First-principles data

## ordered AuBr₀.₅I₀.₅ in P4̄2₁m, no. 113, at a pressure of 1 GPa
r2SCAN+D3(BJ) results
volume: 28.5 Å³/atom

## rock-salt TiN in Fm-3m
LAK results
volume: 9.8 Å³/atom
expt.: volume = 9.51 Å³/atom (diffraction)

## CdHf₃N₄ in Pm3̄m, no. 221
BEEF-vdW results
volume: 12.1 Å³/atom

## ordered Sn₀.₅Ge₀.₅ in P3̄m1, no. 164, at a pressure of 4 GPa
WC results
volume: 26.7 Å³/atom

## In4NAs3 in Pmm2
hybrid DFT (HSE06) results
volume: 24.6 Å³/atom

## Ba₂Cd₃Ge in R3̄m, no. 166
DFT (PBEsol) results
volume: 27.0 Å³/atom

## Ti₂CSn in R3̄m, no. 166
DFT (r2SCAN) results
volume: 15.1 Å³/atom

## GeIn2Te4 in R-3m
DFT (LDA) results
volume: 28.6 Å³/atom

## Ag₄TiTe₄ in I4̄2m, no. 121, under biaxial strain of -4.5% in the (110) plane
hybrid DFT (HSE06) results
volume: 28.3 Å³/atom

## Pb₃SnS₄ in P4/mmm, no. 123
PET-OMat-S (machine-learned potential) results
volume: 26.5 Å³/atom

## AgAlS₂ (silver aluminium sulfide) in P3m1, no. 156, under biaxial strain of -3% in the (0001) plane
DFT (r2SCAN) results
volume: 17.5 Å³/atom
expt.: unstrained AgAlS2 (P3m1): volume = 18.14 Å³/atom (diffraction)

## CaSnP₂O₈ in C2/m, no. 12
DFT (PBEsol) results
volume: 12.7 Å³/atom

## SrMgIrGa in R3m
DFT (LDA) results
volume: 22.1 Å³/atom

## CdSnGeO₄ in Pmc2₁, no. 26
SCAN+rVV10 results
volume: 13.0 Å³/atom

## HfGaAs in P4/nmm, no. 129
DFT (LDA) results
volume: 17.8 Å³/atom

## SrCa3Te4 in Cmmm
r2SCAN+D3(BJ)-ATM results
volume: 33.2 Å³/atom

## ordered NbZr₀.₅Ti₀.₅S₂Se₂ in C2/m, no. 12
HSE06+D3(BJ) results
volume: 19.8 Å³/atom

## AgCoZnGa in F4̄3m, no. 216
MS-PBEl results
volume: 14.1 Å³/atom

## AgAlSnS₄ in I4̄, no. 82, under biaxial strain of +0.8% in the (001) plane
DFT (LDA) results
volume: 22.4 Å³/atom

## CrSi2 in Fddd
AM05 results
volume: 11.5 Å³/atom
expt.: CrSi2 (P6422): volume = 12.02 Å³/atom (diffraction)

## Co3Pd in Immm
DFT (r2SCAN) results
volume: 12.0 Å³/atom

## Rb2MgZn2Se4 in C2/m
r2SCAN-L results
volume: 26.3 Å³/atom

## Mg₃Hf₃Cu₃Zn₂In in Imm2, no. 44
hybrid DFT (HSE06) results
volume: 17.4 Å³/atom

## Ir₂Co₅NiGe₄ in Fmm2, no. 42
hybrid DFT (HSE06) results
remark: doubtful: the cell isn't fully relaxed
volume: 13.4 Å³/atom

## CuC₂NH₂Br in P1̄, no. 2
r2SCAN+D3(BJ) results
volume: 13.3 Å³/atom
expt.: volume = 13.89 Å³/atom (120 K, diffraction)

## BaCu₂Sn₂ in C2/m, no. 12
DFT (PBEsol) results
volume: 23.2 Å³/atom

## ScSnSbTe₄ in R3m, no. 160, [0001] axis strained uniaxially by +2%
SCAN+rVV10 results
volume: 31.7 Å³/atom

## TiPSe in Immm
hybrid DFT (HSE06) results
volume: 16.2 Å³/atom

## zincblende magnesium selenide in F4̄3m, no. 216, under biaxial strain of +0.8% in the (001) plane
vdW-DF-C09 results
volume: 26.8 Å³/atom

## Sc₃RuRh₂Ga₃ in P6̄2m, no. 189
DFT (PBEsol) results
volume: 16.1 Å³/atom

## Hf₄SiC₂S in P6̄m2, no. 187
DFT (r2SCAN) results
volume: 15.2 Å³/atom

## hexagonal Pd₂Ge in P6̄2m, no. 189, under biaxial strain of +3% in the (0001) plane
hybrid DFT (HSE06) results
volume: 15.0 Å³/atom